Al9 Cu5 S20 Ti1 (R3̄m, No. 166) was studied in r²SCAN, where its K_0 equals 95 GPa.

Within r2SCAN+rVV10, aluminum arsenide is found to have a K_0 of 77 GPa. Experimentally, it has a bulk modulus of 78.1 GPa.

Within r²SCAN, Ca1 P2 S4 Y5 (C2/m, No. 12) is found to have a K_0 of 88 GPa.

Mn2 O6 Ti1 (C2/m, No. 12) was studied in r²SCAN, where its K_0 equals 183 GPa.

Within r2SCAN+U, As1 Ge2 Mg1 Ni9 O16 (R3̄m, No. 166) is found to have a K_0 of 180 GPa.

Within PBEsol, N2 Ta1 Ti1 (P6₃/mmc, No. 194) is found to have a K_0 of 329 GPa.

Co1 O4 V1 (Cc, No. 9) was studied in r2SCAN+U, where its K_0 equals 190 GPa.

N1 O3 Ta1 Ti1 (P2₁2₁2₁, No. 19) was studied in r²SCAN, where its K_0 equals 265 GPa.

Within r²SCAN, Ca1 Sc4 Te8 Y3 (R3̄m, No. 166) is found to have a K_0 of 62 GPa.

Within r2SCAN+U, manganese dioxide (Pbcn, No. 60) is found to have a K_0 of 229 GPa. In experiments on MnO2 (pyrolusite, P42/mnm), the bulk modulus is 260 GPa (isothermal).

Within r²SCAN, Bi2 Li1 Y1 (P4/nmm, No. 129) is found to have a K_0 of 46 GPa.

ZrIr (Cmcm) was studied in r²SCAN, where its K_0 equals 200 GPa.

Ag2CuTaSe4 (P-42m) was studied in r2SCAN+rVV10, where its K_0 equals 28 GPa.

Within r²SCAN, Co1 Fe2 N3 (Imm2, No. 44) is found to have a K_0 of 149 GPa.

ordered IrSb₂.₅As₀.₅ (C2/m, No. 12) was studied in r²SCAN, where its K_0 equals 112 GPa.

B1 aluminum nitride was studied in r²SCAN, where its K_0 equals 276 GPa. Experimentally, AlN (Fm-3m) has a bulk modulus of 295 GPa (powder, diamond anvil cell equation of state).

Within r2SCAN+rVV10, Ge1 In1 S3 (P3̄1m, No. 162) is found to have a K_0 of 35 GPa.

Within r²SCAN, calcium-ferrite-type CaGa₂O₄ is found to have a K_0 of 190 GPa.

Co7 Fe8 Ni1 (R3m, No. 160) was studied in r²SCAN, where its K_0 equals 202 GPa.

Within r2SCAN+rVV10, HfTe2O8 (P21) is found to have a K_0 of 126 GPa.

Ba1 K2 Mo2 O8 (R3m, No. 160) was studied in r2SCAN+rVV10, where its K_0 equals 52 GPa.

Within r2SCAN+rVV10, Cd1 Rb2 Sn1 Te4 (I4̄2m, No. 121) is found to have a K_0 of 20 GPa.

Within r²SCAN, B4 Ca1 Re1 (Pbam, No. 55) is found to have a K_0 of 210 GPa.

LaRuB4 (Pbam) was studied in r²SCAN, where its K_0 equals 204 GPa.

L10 iron palladium was studied in r²SCAN, where its K_0 equals 179 GPa.

Ni5 Sb1 Te2 (I4/mmm, No. 139) was studied in r2SCAN+rVV10, where its K_0 equals 50 GPa.

Be1 Ir3 Ru1 Si2 (Pnma, No. 62) was studied in r²SCAN, where its K_0 equals 281 GPa.

Within r2SCAN+U, Mo1 Na1 O2 (P6₃mc, No. 186) is found to have a K_0 of 100 GPa.

Ag1 Br1 F3 H1 Sr3 (Imm2, No. 44) was studied in r²SCAN, where its K_0 equals 29 GPa.

Hf1 Nb3 Ti2 (Cmmm, No. 65) was studied in PBEsol, where its K_0 equals 140 GPa.

Within r²SCAN, silicon disulfide (I4̄2d, No. 122) is found to have a K_0 of 5 GPa.

Cs4SnO4 (P21/c) was studied in r²SCAN, where its K_0 equals 26 GPa.